DFT results

CoNi2Au3Sn6 (space group C2/m, #12), (100) facet, 19.0 Å thick layer by DFT-LDA => density of states within about 0.2 eV of the Fermi level 0.595 states/eV per atom
HfRh6Si4 (space group P-6m2, #187), Ir_Rh (5-fold site), 1 out of 18 by HSE06 hybrid DFT => density of states within about 0.4 eV of the Fermi level 0.269 states/eV per atom
Ga2AlBAs4 (space group R3m, #160), (11-20) facet, 3.9 Å thick layer by BEEF-vdW => theoretical smallest direct gap 1.814 eV
MgZn3O4 (space group C2/m, #12) by HSE06 hybrid DFT => theoretical widest gap near the Fermi level 3.152 eV, theoretical gap between filled and empty levels 3.152 eV; vs expt.: Mg0.25Zn0.75O (alloy, wurtzite, P63mc): band gap 3.8 eV (film, 300 K, optical absorption)
Co2Cu5 (space group I4/mmm, #139) by DFT (PBEsol) => formation energy 0.05 eV per atom
WMoNi2 (space group P4/mmm, #123), Nb_W, 1 out of 8 by DFT (PBEsol) => density of states within about 0.4 eV of the Fermi level 0.936 states/eV per atom
Co2FeAl (space group Fm-3m, #225), Si_Al, 1 out of 8 by r2SCAN meta-GGA (remark: doubtful) => density of states within about 0.4 eV of the Fermi level 0.283 states/eV per atom, spin polarisation near the Fermi level 26.90 %
Sc4ZrNi5 (space group P4/mmm, #123), (101) facet, 9.2 Å thick layer by HSE06 hybrid DFT => theoretical band gap 0.00 eV
Ca2AgPdZn (space group C2/c, #15) by optB88-vdW (remark: doubtful: it includes the strain energy of another functional's geometry) => formation energy -0.56 eV per atom
ErMn2Ge2 (space group I4/mmm, #139) by PBEsol+U => magnetic moment 1.27 μB per atom
Ca2Zn3Ga4Si (space group C222, #21), Al_Ga (site 3 of 3), 1 out of 12 by r2SCAN meta-GGA => substitution energy 0.30 eV
HfTaNbWC4 (space group Cm, #8) by DFT (PBEsol) => volume 11.0 Å³ per atom
Pd8Al2Sb (space group C2/m, #12), (100) facet, 6.6 Å thick layer by DFT (PBEsol) => surface energy 1.88 J/m²
TaB2 (space group I41/amd) by DFT (PBEsol) => bulk modulus 321 GPa; vs expt.: TaB2 (AlB2-type hexagonal, P6/mmm): bulk modulus 336.3 GPa (powder, equation of state from high-pressure X-ray diffraction)
uranium borocarbide (space group Cmcm, #63), (100) facet, 9.0 Å thick layer by HSE06 hybrid DFT => theoretical band gap 0.00 eV
Ta3W4Mo (space group P4/mmm) by DFT (PBEsol) => density of states within about 0.4 eV of the Fermi level 0.527 states/eV per atom
PtPd3P (space group C2/m, #12) by DFT (PBEsol) => density of states within about 0.4 eV of the Fermi level 0.476 states/eV per atom
manganese dioxide (space group I4/m, #87) by r2SCAN meta-GGA (remark: not the ground state) => magnetic moment 1.00 μB per atom
NbPt6In (space group P4/mmm, #123), Ti_Nb, 1 out of 4 by r2SCAN meta-GGA => density of states within about 0.4 eV of the Fermi level 0.355 states/eV per atom
Pt3Al (space group Pm-3m), Na substituting for Al, 1 in 8 by r2SCAN meta-GGA => density of states within about 0.4 eV of the Fermi level 0.621 states/eV per atom
HfCo6Zn5, (010)-cut slab, approx. thickness: 12 Å, orientation: {110} (parent cubic basis), substitution: In for outermost Zn by N12 (remark: doubtful) => largest spin moment on one atom 0.002 μB
Cd4ZnSTe4 (space group R3m), (11-20) surface, 4.4 Å film by DFT (PBEsol) => surface energy 0.22 J/m²
YScSi (space group I4/mmm) by MS1 (remark: doubtful: it includes the strain energy of another functional's geometry) => formation energy -0.65 eV per atom
YNi3Cu9 (space group P-1, #2), Pd_Ni (next to 8 Cu and 2 Ni), 1 out of 6 by r2SCAN meta-GGA => density of states within about 0.4 eV of the Fermi level 0.476 states/eV per atom
CoCu2 (space group I4/mmm, #139), (001) facet, 11.0 Å thick layer by DFT (PBEsol) => work function 4.71 eV
Cd3Y3PtCu2 (space group P-62m) by DFT (PBEsol) => volume 20.5 Å³ per atom
GdBiO4 (space group C2/c, #15), Sb_Bi, 1 out of 4 by r2SCAN meta-GGA => theoretical widest gap near the Fermi level 1.363 eV, theoretical gap between filled and empty levels 1.284 eV
Ba2AgSi, (11-20)-cut slab, approximately 9 Å thick, indexed in the ordered unit cell, with Cu on the outermost Ag sites by HSE03 => magnetic moment 0.00 μB per atom
TiHfTaSe6 (space group P3m1, #156), H_i (q = 0), 36-site supercell by rVV10 => density of states within about 0.4 eV of the Fermi level 0.434 states/eV per atom
scheelite-type lutetium orthovanadate (space group I41/a, #88), (101) facet, 9.0 Å thick layer by r2SCAN meta-GGA => electron affinity 3.10 eV
Ti3FeN (space group Cmcm) by DFT-LDA => density of states within about 0.2 eV of the Fermi level 0.770 states/eV per atom
SrY2Sn9 (space group P4/mmm, #123) by r2SCAN+SOC => density of states within about 0.4 eV of the Fermi level 0.452 states/eV per atom